compound; symmetry; case; functional; remark; result; experiment
tetragonal Sr2MgAu4Ge3; P-4m2; neutral magnesium-on-gold antisite (Mg(Au)) (site 3 of 3), 30-atom cell, from the pure elements; N12; doubtful: it includes the strain energy of another functional's geometry; formation energy 1.09 eV; -
TeO3; R-3c; Be substituting for Te, 1 in 8; r2SCAN+D3(BJ); -; "computed widest gap near the Fermi level 0.729 eV; computed gap between filled and empty levels 0.347 eV"; undoped TeO3 (VF3-type rhombohedral (phase I, beta-TeO3), R-3c): band gap 3.25 eV (powder)
orthorhombic Hf2Zr2CN (100); Cmmm; 11.3 Å film; HSE06; -; computed band gap 0.00 eV; -
orthorhombic SrSnS3; Cmcm; neutral interstitial strontium (Sr(i)), 30-atom cell; HSE06; -; "computed widest gap near the Fermi level 0.870 eV; computed gap between filled and empty levels 0.000 eV"; -
tetragonal PtPd3; I4/mmm; neutral hydrogen interstitial (H(i)), 32-atom cell; r2SCAN; -; density of states within about 0.4 eV of the Fermi level 1.551 states/eV per atom; -
Mg2C3; Pnnm; Re substituting for Mg, 4.17% Re; HSE06; -; "computed widest gap near the Fermi level 1.023 eV; computed gap between filled and empty levels 1.023 eV; net spin moment of the cell 1 μB; largest spin moment on one atom 0.396 μB"; -
NbVW2O10; C2; -; r2SCAN; doubtful: the cell and its end members may not have kept one structure; energy of mixing from NbWO5 and VWO5 in the C2/c structure -7.115 meV/atom; -
Pt7Ge; Fm-3m; neutral Pt vacancy (next to 12 Pt), 32-atom cell; r2SCAN+rVV10; -; density of states within about 0.4 eV of the Fermi level 0.899 states/eV per atom; -